FeNi (Pmma) was studied in PBEsol, where its volume equals 10.8 Å³ per atom. In experiments on FeNi (P4/mmm), the volume is 11.49 Å³/atom (diffraction).

Within SevenNet-l3i5 (machine-learned potential), WMoNi2 (P4/mmm) (remark: without LO-TO splitting) is found to have a highest zone-center phonon of 240 cm⁻¹.

Within LDA, actinium(III) oxide (P-3m1) (biaxial ε∥ = -2%, (0001) plane) is found to have a calculated band gap of 3.32 eV.

V3NbAl2N2 (P3m1) (biaxial ε∥ = -1.5%, (11-20) plane) was studied in PBEsol, where its density of states within about 0.2 eV of the Fermi level equals 0.592 states/eV per atom, its energy relative to the unstrained cell equals 7.111 meV/atom and its mean in-plane stress, positive in tension equals -6.362 GPa.